DFT results

Calculations on Mn2CoGa in F-43m with LAK yield a density of states N(E) averaged over approximately E_F ± 0.2 eV of 0.440 states/eV per atom, a mean carrier speed at the Fermi energy of 4.358 10⁵ m/s, a degree of spin polarisation around E_F of -11.94 % and a maximum local spin moment of 3.649 μ_B.

With DFT (PBEsol), we obtain for LiIr2Ge2 in I4/mmm a density of states N(E) averaged over approximately E_F ± 0.2 eV of 0.420 states/eV per atom, a polycrystalline shear modulus in the Voigt-Reuss-Hill approximation of 29.65 GPa, a Hill Young's modulus E_H of 82.68 GPa, a c11 of 200.1 GPa, a c12 of 107.2 GPa and a c13 of 90.10 GPa.

Calculations on L10 NiFe in P4/mmm (+3% uniaxial strain along [100], other dimensions held) with DFT-LDA yield a density of states N(E) averaged over approximately E_F ± 0.2 eV of 0.759 states/eV per atom, a mean carrier speed at the Fermi energy of 3.804 10⁵ m/s, a degree of spin polarisation around E_F of -11.08 %, a maximum local spin moment of 2.350 μ_B and a uniaxial stress (tension positive) of 11.09 GPa. In the lab, unstrained NiFe (alloy, Fm-3m) shows an ordered moment of 2.6 μB (for Fe, neutron diffuse scattering).

Calculations on orthorhombic SrCuO2 (applied [010]–[001] shear of +1.2%) with HSE12s yield a density of states N(E) averaged over approximately E_F ± 0.2 eV of 0.131 states/eV per atom, an energy difference ΔE with respect to the unstrained lattice of 0.528 meV per atom and a shear stress τ of 0.998 GPa.

With DFT (PBEsol), we obtain for Ti6ZnSi in Pm-3 a density of states N(E) averaged over approximately E_F ± 0.2 eV of 1.139 states/eV per atom, a polycrystalline shear modulus in the Voigt-Reuss-Hill approximation of 69.81 GPa, a Hill Young's modulus E_H of 177.8 GPa, a c11 of 231.0 GPa, a c12 of 80.69 GPa and a c44 of 66.45 GPa.

With MS-B86bl, we obtain for Pt2Ni2CuRu3 in Fmmm (-2% (001) biaxial strain) a density of states N(E) averaged over approximately E_F ± 0.2 eV of 1.328 states/eV per atom.

Calculations on Ti4CuAg in P4/mmm (at the lattice parameters of Ti4AuAg) with HSE06 hybrid DFT yield a density of states N(E) averaged over approximately E_F ± 0.2 eV of 0.401 states/eV per atom.

Calculations on HfNb2Se5Te in Cm with r2SCAN+SOC yield a density of states N(E) averaged over approximately E_F ± 0.2 eV of 0.541 states/eV per atom.

With HSE06 hybrid DFT, we obtain for Nb5Cr in Cmmm a density of states N(E) averaged over approximately E_F ± 0.2 eV of 0.966 states/eV per atom.

With DFT (PBEsol), we obtain for La2PtGe in Amm2 a density of states N(E) averaged over approximately E_F ± 0.2 eV of 0.564 states/eV per atom, a mean carrier speed at the Fermi energy of 3.183 10⁵ m/s, a polycrystalline shear modulus in the Voigt-Reuss-Hill approximation of 25.40 GPa, a Hill Young's modulus E_H of 68.62 GPa, a direction-averaged Drude plasma frequency of 2.693 eV and an orientation-averaged ρλ product of 27.72 10⁻¹⁶ Ω m².

Calculations on TiZr2 in I4/mmm (at the lattice parameters of HfZr2) with optB86b-vdW yield a density of states N(E) averaged over approximately E_F ± 0.2 eV of 1.856 states/eV per atom and a mean carrier speed at the Fermi energy of 2.561 10⁵ m/s.

With BEEF-vdW, we obtain for Pd3TeSe5 in P3m1 a density of states N(E) averaged over approximately E_F ± 0.2 eV of 0.476 states/eV per atom.